Calculated properties

MgPd$_2$Ag in P4/mmm, at the lattice parameters of MgPd$_2$Zn
functional: PBEsol
room-temperature resistivity: 3 μΩ·cm

YCu$_2$In in Fm$\bar{3}$m, at the lattice parameters of HfCu$_2$In
functional: PBEsol
room-temperature resistivity: 12 μΩ·cm

Ta$_2$AuAl in P4/mmm
functional: r2SCAN
remark: doubtful
room-temperature resistivity: 20 μΩ·cm

WMoRhCu in Pmmm, at the lattice parameters of WMoRhPt
functional: PBEsol
room-temperature resistivity: 43 μΩ·cm

Cu$_3$In in P6$_3$/mmc
functional: r2SCAN
room-temperature resistivity: 6 μΩ·cm

ScRuRh$_2$B in P4/mmm
functional: r2SCAN
room-temperature resistivity: 18 μΩ·cm

BaZn$_4$Si$_3$ in P4/mmm
functional: PBEsol
room-temperature resistivity: 25 μΩ·cm

Hf3Zr in Pm-3m
functional: PBEsol
room-temperature resistivity: 31 μΩ·cm

Sr$_2$Al$_3$Ge in R$\bar{3}$m, at the lattice parameters of Sr$_2$Al$_3$Sn
functional: r2SCAN
room-temperature resistivity: 37 μΩ·cm

rock-salt HfN in Fm$\bar{3}$m, shear strain of +5.4% between the [110] and [001] directions
functional: r2SCAN
room-temperature resistivity: 16 μΩ·cm
expt.: unstrained HfN (NaCl type, Fm-3m): resistivity = 32 μΩ cm

LaCo2B2 in I4/mmm
functional: r2SCAN
room-temperature resistivity: 23 μΩ·cm
expt.: resistivity = 70 μΩ cm (polycrystal, 300 K, DC four-probe)

LaRuRh$_2$B in P4/mmm
functional: r2SCAN
room-temperature resistivity: 21 μΩ·cm

YScB$_4$ in Pmmm, 1:1 superlattice
functional: r2SCAN
room-temperature resistivity: 14 μΩ·cm

MoAs in P4/nmm, on the lattice of MoSi
functional: PBEsol
room-temperature resistivity: 12 μΩ·cm

VW$_2$N$_3$ in Cm
functional: r2SCAN
room-temperature resistivity: 19 μΩ·cm

Pt in Fm$\bar{3}$m, (110)-plane biaxial strain: +1%
functional: PBEsol
room-temperature resistivity: 8 μΩ·cm
expt.: unstrained Pt (face-centered cubic, Fm-3m): resistivity = 10.6 μΩ cm

HfRu$_2$Ti in P4/mmm
functional: r2SCAN
room-temperature resistivity: 6 μΩ·cm

HfNb$_2$Pt in P4$_2$/mmc, at the lattice parameters of TiNb$_2$Pt
functional: r2SCAN
room-temperature resistivity: 31 μΩ·cm

TaZr$_2$TiN$_4$ in Pmm2, at the lattice parameters of HfZr$_2$TiN$_4$
functional: PBEsol
room-temperature resistivity: 21 μΩ·cm

W$_2$SiP in P4mm
functional: PBEsol
room-temperature resistivity: 12 μΩ·cm

NbRu$_4$Zn$_2$Ge in P4/mmm
functional: PBEsol
room-temperature resistivity: 19 μΩ·cm

CaPdCuP$_2$ in I$\bar{4}$m2
functional: r2SCAN
room-temperature resistivity: 17 μΩ·cm

Nb$_3$Si$_2$ in P4/mbm
functional: r2SCAN
room-temperature resistivity: 47 μΩ·cm

Ni2AuSn in Cmcm
functional: PBEsol
room-temperature resistivity: 13 μΩ·cm

TiNb$_2$Sb in Ama2
functional: PBEsol
remark: doubtful
room-temperature resistivity: 118 μΩ·cm

RuO$_2$ in P4$_2$/mnm, shear strain of +1.8% between the [110] and [001] directions
functional: PBEsol
room-temperature resistivity: 39 μΩ·cm
expt.: unstrained RuO2 (rutile, P42/mnm): resistivity = 35.2 μΩ cm (300 K)

CaZn$_3$Ge in I4mm
functional: r2SCAN
remark: doubtful: it relaxed to a cell whose proportions differ from the given one's by over 8%
room-temperature resistivity: 14 μΩ·cm

Lu$_2$Ir$_3$Ga in R$\bar{3}$m
functional: r2SCAN
room-temperature resistivity: 34 μΩ·cm

V$_2$CSn in P6$_3$/mmc, at the lattice parameters of V$_2$CGe
functional: PBEsol
room-temperature resistivity: 17 μΩ·cm

YPt$_6$B$_2$ in P6/mmm
functional: r2SCAN
room-temperature resistivity: 8 μΩ·cm

Ba4SbAs in P4/mmm
functional: PBEsol
room-temperature resistivity: 67 μΩ·cm

ZnLaPtAu in R3m
functional: r2SCAN
room-temperature resistivity: 18 μΩ·cm